Computed values

mBEEF predicts that AgCu2 (space group I4/mmm) has an electronic DOS in a window of about ±0.2 eV centered on the Fermi energy of 0.275 states/eV per atom and a mean Fermi velocity ⟨v_F⟩ of 10.79 10⁵ m/s.
optB88-vdW gives Fe substituting for Ru in YRuGa5 (space group P4/mmm) (1 in 4) (remark: doubtful: it includes the strain energy of another functional's geometry) a substitution energy E_sub of 0.60 eV.
r²SCAN gives Fr3KCl4 (space group Cmmm) a bulk elastic modulus of 15 GPa.
WC predicts that Sc4Ru3Ga(10-10) surface (space group R-3m) (6.5 Å thick film) has an electronic DOS in a window of about ±0.2 eV centered on the Fermi energy of 0.665 states/eV per atom.
r²SCAN gives ZrV2Ga4 (space group I4/mmm) a lattice parameter a of 6.434 Å, a lattice parameter c of 5.157 Å, a crystal density of 7.342 g/cc, a mean NN distance of 2.579 Å and a V–neighbour distance averaged over the 10 closest atoms of 2.643 Å. As measured, it has a = 6.462, c = 5.207 Å.
GGA-PBEsol predicts that a (001) thin film of Sc4TiSb5 (approximately 14 Å thick, {100} in cubic notation) has a lattice parameter a of 4.062 Å, a mean NN distance of 2.828 Å and an out-of-plane distance between the outermost atoms of 11.74 Å.
r²SCAN gives VW8(110) surface (space group I4/mmm) (13.3 Å thick film) a specific surface energy of 3.46 J/m2.
rev-vdW-DF2 gives a neutral Ge vacancy in FeNi6Ge (space group P4/mmm) (32-atom cell) an electronic DOS in a window of about ±0.4 eV centered on the Fermi energy of 0.924 states/eV per atom, a spin polarization around the Fermi energy of -35.45 %, a total spin moment per cell of 21.83 μ_B and a maximum local spin moment of 2.826 μ_B.
PBEsol+DMFT predicts that VPt(110) surface (space group P4/mmm) (5.7 Å thick film) has a largest local d moment surviving at long times in the paramagnet of 1.012 μ_B, an instantaneous d-shell moment (maximum over sites) of 2.214 μ_B and a mass enhancement m*/m of 1.650.
PET-MAD-S 1.6 (machine-learned potential) predicts that TaIrSi (space group Pnma) has a formation energy per atom of -0.88 eV/atom.
vdW-DF3-opt1 gives As incorporated on the Si sublattice in Co2CuSi2 (space group P4/mbm) (substitution level 1/12) an electronic DOS in a window of about ±0.4 eV centered on the Fermi energy of 0.343 states/eV per atom.
HSE gives a neutral Rh vacancy in Rh2Cu (space group P-3m1) (27-atom supercell) an electronic DOS in a window of about ±0.4 eV centered on the Fermi energy of 0.744 states/eV per atom.